Simulation summary

Ga2Te5 (I4/m) (uniaxial strain ε = +1.5% along [100]) was studied in DFT-LDA, where its volume equals 30 Å3/atom.
Sn3Pb2Si3 (Amm2) was studied in GGA-PBEsol, where its volume equals 30 Å3/atom.
Within r²SCAN+D3(BJ), Y2H2Te3Se (Pm) is found to have a volume of 28 Å3/atom.
Within GGA-PBEsol, Ge3Sn (P-3m1) is found to have a volume of 26 Å3/atom.
Within HSE, Au3Cu5 (Cmmm) is found to have a volume of 14 Å3/atom.
In the lab, BaAg2S2 (P-3m1) shows a volume of 23.97 Å³/atom (diffraction). BaAg2S2 (P-3m1) was studied in r²SCAN, where its volume equals 24 Å3/atom.
Within LDA+U, NaLaS2 (R-3m) is found to have a volume of 24 Å3/atom.
NaSbW2O8 (I-4) was studied in r²SCAN, where its volume equals 13 Å3/atom.
Within PBEsol+D3(BJ), TlCl2Br (Cm) (under 1.5 GPa pressure) is found to have a volume of 26 Å3/atom.
Within HSE, AgCu2InSe4 (I-42m) is found to have a volume of 24 Å3/atom.
PdAuZn (I4mm) (biaxial ε∥ = +1.5%, (001) plane) was studied in GGA-PBEsol, where its volume equals 15 Å3/atom.
Within r²SCAN+D3(BJ)-ATM, RbLi2InBr6 (R-3) is found to have a volume of 32 Å3/atom.
CGe2Si5 (Pmm2) was studied in DFT-LDA, where its volume equals 18 Å3/atom.
CaTlN (P4/nmm) was studied in optB88-vdW, where its volume equals 20 Å3/atom.
CuPt-ordered InAlP2 (R3m) (biaxial ε∥ = -3%, (0001) plane) was studied in SCAN+rVV10, where its volume equals 22 Å3/atom.
When unstrained Ca2SnO4 (Pbam) is measured, the volume is 13.02 Å³/atom (diffraction). Ca2SnO4 (Pbam) (biaxial ε∥ = +1.5%, (001) plane) was studied in HSE, where its volume equals 13 Å3/atom.
MgScZr (P3m1) was studied in PBEsol+SOC, where its volume equals 23 Å3/atom.
Within SCAN+rVV10, Rb2Ag2SeTe (P-6m2) is found to have a volume of 31 Å3/atom.
Within AM05, Mg4ZnO5 (R-3m) is found to have a volume of 9 Å3/atom.
Within r²SCANh, Hf2Si2SeS (P4mm) is found to have a volume of 17 Å3/atom.
In experiments on TaRu (P4/mmm), the volume is 15.37 Å³/atom (diffraction). TaRu (Cmmm) was studied in r²SCAN, where its volume equals 16 Å3/atom.
Within HSE, LuZrF6 (Fm-3m) is found to have a volume of 19 Å3/atom.
Within AM05, Hf2C (P-3m1) is found to have a volume of 16 Å3/atom.
Within r²SCAN+rVV10, Ir2NiCuAl4 (Cmmm) is found to have a volume of 13 Å3/atom.
Pb2SeTe (R-3m) (biaxial ε∥ = -3%, (0001) plane) was studied in HSE, where its volume equals 31 Å3/atom.
Within DFT-LDA, Pb2SnI6 (C2/m) is found to have a volume of 39 Å3/atom.
Ge13C (I-4m2) (biaxial ε∥ = -1%, (001) plane) was studied in HISS, where its volume equals 20 Å3/atom.
Within PET-MAD-S 1.6 (machine-learned potential), La2Y2BiSb (Imma) is found to have a volume of 32 Å3/atom.
Within HSE12+SOC, ScMoC2 (P63/mmc) is found to have a volume of 11 Å3/atom.
Within HSE06+D3, LaFI2 (P63/mmc) is found to have a volume of 32 Å3/atom.
Within SCAN, SrSnS2 (P4/mmm) is found to have a volume of 26 Å3/atom.
Within PET-OMAD-S (machine-learned potential), Re9CN2 (P-62m) is found to have a volume of 12 Å3/atom.